Simulation summary

Within DFT-PBEsol, HfZrSi2O8 in I-4m2 (+2% isotropic strain within the (110) plane) is found to have a strain component in the direction normal to (110) of -2.349 %.
ZnTlGaO4 in R3m (-2% uniaxial strain parallel to [11-20]) was studied in DFT-PBE, where its volume per atom equals 13 Å3/atom.
Within DFT-r2SCAN, TaNbGe2 in R-3m is found to have a mean density of states in a window of roughly ±0.2 eV centred on E_F of 0.617 states/eV per atom and an average Fermi velocity of 4.741 10⁵ m/s.
NbSi6C7 in R3m was studied in MACE-MPA-0 (machine-learned potential), where its formation energy per atom equals -0.2 eV per atom.
Within WC, auricupride (Cu3Au) is found to have a mean density of states in a window of roughly ±0.2 eV centred on E_F of 0.294 states/eV per atom and an average Fermi velocity of 8.434 10⁵ m/s.
Within DFT-PBEsol, w-BN in P63mc (-2.4% uniaxial strain parallel to [1-100]) is found to have a directional harmonic mean hole mass ⟨1/m_h*⟩⁻¹ of 0.676 m0.
When Pt (Fm-3m) is measured, the volume is 15.08 Å³/atom (diffraction). face-centered cubic Pt was studied in LAK, where its volume per atom equals 16 Å3/atom.
SnSi4Ge5 in Imm2 (-1% isotropic strain within the (001) plane) was studied in DFT-r2SCAN, where its cell parameter a equals 3.954 angstrom, its unit-cell parameter b equals 19.79 angstrom, its unit cell dimension c equals 5.696 angstrom, its crystallographic density D_x equals 4.427 g/cc, its mean distance to the closest neighbouring atom equals 2.407 angstrom and its shortest Si–X distance (X in the first shell) equals 2.383 angstrom.
When LiMgAuSn (F-43m) is measured, the volume is 16.89 Å³/atom (diffraction). Within DFT-PBE, LiMgAuSn in F-43m is found to have a volume per atom of 19 Å3/atom.
Within DFT (LDA), Sc3YN in Pm-3m is found to have a frequency of the lowest Γ-point optical mode (negative values denote imaginary frequencies) of 168.1 cm^-1.
Within PBE+D3, ceria (CeO2) in Fm-3m (+0.5% biaxial strain in the (001) plane) is found to have an E_strained − E_unstrained of 0.687 meV per atom and a mean biaxial stress (tension positive) of 1.881 GPa.
KCuMnN2 in P-4m2 was studied in SevenNet-0 (machine-learned potential) (remark: without LO-TO splitting), where its highest-frequency Γ mode without LO–TO splitting equals 450 cm^-1.
Within PET-OMAD-S (machine-learned potential), As3Sb in Pm is found to have a volume per atom of 23 Å3/atom.
Within DFT-PBE, Mg2SnGeO6 in R3 (+1% isotropic strain within the (11-20) plane) is found to have a volume per atom of 11 Å3/atom.
Within rev-vdW-DF2, Pb2FeN2 in I4/mmm is found to have a volume per atom of 19 Å3/atom.
Within DFT-PBE, Hg2AsI in P3m1 is found to have a mean density of states in a window of roughly ±0.2 eV centred on E_F of 0.303 states/eV per atom and an average Fermi velocity of 6.614 10⁵ m/s.